DFT results

Compound, Space group, System, Method, Remark, Result, measured
orthorhombic NiSbO2, "C2221, no. 20", spins antiparallel between neighbouring (100) planes, r2SCAN, -, net magnetic moment μ 0.00 μB per atom, -
trigonal Mg4SnSiO8, "P3m1, no. 156", -1% [1-100] uniaxial strain, LDA, -, hole effective mass (harmonic mean over directions) 3.353 m_0, -
tetragonal AgAl3Bi2Se2 (silver aluminum bismuth selenide), "P-4m2, no. 115", at 1 GPa, MS-PBEl, doubtful: the gap is so narrow that the bands may be crossed or inverted, theoretical Eg^dir 0.048 eV, -
Ti3Ru4Ni2Al3, P-3m1, -, TM, "doubtful: the average over energy may be far from the value at the Fermi level itself, and can even change the other way", electronic density of states near the Fermi level (within about 0.4 eV) 0.396 states/eV per atom, -
rhombohedral HgCdSTe, "R3m, no. 160", under biaxial strain of +2% in the (0001) plane, r2SCAN, -, average volume per atom 31.2 Å^3/atom, -
YbBi2O4I, P4/mmm, -, PBEsol, doubtful: two programs disagree under PBEsol, electronic density of states near the Fermi level (within about 0.2 eV) 0.447 states/eV per atom, -
orthorhombic Ta, "Cccm, no. 66", -, r²SCAN+SOC, -, electronic density of states near the Fermi level (within about 0.2 eV) 0.805 states/eV per atom, -
rhombohedral CsLuCl2Br2, "R3m, no. 160", at 1 GPa, AM05, -, theoretical bandgap energy 4.25 eV, -
orthorhombic Pd-Sn compound PdSn3, "Pmmn, no. 59", under biaxial strain of -1% in the (001) plane, MACE-MPA-0 (machine-learned potential), -, average volume per atom 23.7 Å^3/atom, unstrained PdSn3 (Cmce): volume 22.60 Å³/atom (diffraction)
monoclinic Sn2H2Cl4, "P21/c, no. 14", under biaxial strain of +1% in the (001) plane, rVV10, -, theoretical Eg^dir 2.784 eV, -
orthorhombic perovskite MgTiO3, "Pnma, no. 62", -, PBEsol, -, bulk elastic modulus 194 GPa, "MgTiO3 (R-3): bulk modulus 161 GPa (single crystal, high-pressure single-crystal X-ray diffraction)"
Ba2TiPbO6, P4/mmm, -, MACE-MPA-0 (machine-learned potential), -, average volume per atom 14.8 Å^3/atom, -
monoclinic C2H8FN4O4P, "Cc, no. 9", at 3 GPa, PET-MAD-S 1.6+D3(BJ) (machine-learned potential), -, average volume per atom 8.1 Å^3/atom, "C2H8FN4O4P (Cc) at ambient pressure: volume 9.40 Å³/atom (120 K, diffraction)"
monoclinic Sr3Mg2P4 (strontium magnesium phosphide), "C2/m, no. 12", "+2% equibiaxial strain in (100), other strain components zero", r²SCAN0, doubtful, theoretical Eg^dir 1.427 eV, -
hexagonal Zn4AlGaO7 (zinc aluminum gallium oxide), "P63/mmc, no. 194", under biaxial strain of +1.5% in the (0001) plane, r2SCAN, -, strain energy 4.590 meV/atom; ⟨σ∥⟩ (tension positive) 4.597 GPa, -
tetragonal Ta-Ti-V-Fe compound Ta4TiVFe2, "P4/mmm, no. 123", -, PBEsol+DMFT, -, maximum long-time d-shell magnetic moment in the paramagnetic phase 0.362 μB; maximum short-time (τ = 0) d-shell moment 1.827 μB; quasiparticle mass renormalization 1.365, -